Computed values

Crystal & Space group & Theory & Remark & Highest zone-center phonon [cm-1] & measured \\
\hline
rock-salt indium monotelluride & - & AM05 & without LO-TO splitting & 87 & - \\
alpha-trimanganese tetraoxide & - & DFT-PBE & without LO-TO splitting & 584 & highest zone-centre phonon 660 cm⁻¹ (tetragonal spinel, single crystal, 300 K, Raman scattering) \\
tetragonal EuPd2Si2 & I4/mmm & revPBE+D3 & without LO-TO splitting & 415 & highest zone-centre phonon 339 cm⁻¹ (tetragonal ThCr2Si2-type, single crystal, 300 K, Raman scattering) \\
orthorhombic potassium sulphate & - & optB86b-vdW & without LO-TO splitting & 1117 & highest zone-centre phonon 1146 cm⁻¹ (powder, Raman) \\